{"formula": "Mn1 O7 S1 V1", "sg": "#4", "xc": "r2SCAN+rVV10", "calculated Eg [eV]": 1.0}
{"formula": "gallium tantalate", "sg": "#109", "xc": "HSE06", "calculated Eg [eV]": 4.0, "observed": "GaTaO4 (P2/c): band gap = 4.61 eV (powder, diffuse reflectance)"}
{"formula": "Ag1 Fe2 K1 Te4", "sg": "#3", "xc": "HSE06", "calculated Eg [eV]": 0.6}
{"formula": "PtAc6I10", "sg": "P-1", "xc": "r2SCAN+rVV10", "calculated Eg [eV]": 0.4}
{"formula": "Ca1 Eu1 F4", "sg": "#141", "xc": "r2SCAN", "calculated Eg [eV]": 0.4}
{"formula": "Cr2 Cu1 O12 S2", "sg": "#2", "xc": "r2SCAN", "calculated Eg [eV]": 0.0}
{"formula": "LaAuSe2", "sg": "Pa-3", "xc": "HSE06", "calculated Eg [eV]": 2.4}
{"formula": "Be2 La2 O7 Ti1", "sg": "#4", "xc": "r2SCAN", "calculated Eg [eV]": 4.3}
{"formula": "SmTaO4", "sg": "P2/c", "xc": "HSE06", "remark": "4f levels left out", "calculated Eg [eV]": 5.8, "observed": "SmTaO4 (monoclinic): optical gap = 3.68 eV (diffuse reflectance)"}
{"formula": "La1 Pt1 Te1", "sg": "#194", "xc": "HSE06", "calculated Eg [eV]": 0.0}
{"formula": "O5 S1 Si1", "sg": "#15", "xc": "HSE06", "calculated Eg [eV]": 7.5}
{"formula": "K5NaP2", "sg": "Pmmn", "xc": "HSE06", "calculated Eg [eV]": 0.8}
{"formula": "silver(II) oxide", "sg": "#12", "xc": "PBE", "calculated Eg [eV]": 0.0, "observed": "AgO (P21/c): band gap = 1.1 eV (upper end of a quoted experimental range)"}
{"formula": "CsTlSe", "sg": "P63mc", "xc": "PBE", "calculated Eg [eV]": 1.6}
{"formula": "halite (sodium chloride)", "xc": "evGW0", "calculated Eg [eV]": 9.0, "observed": "band gap = 8.8 eV (cubic)"}
{"formula": "B1 Mg1 S4 Sc1", "sg": "#62", "xc": "r2SCANh", "calculated Eg [eV]": 2.0}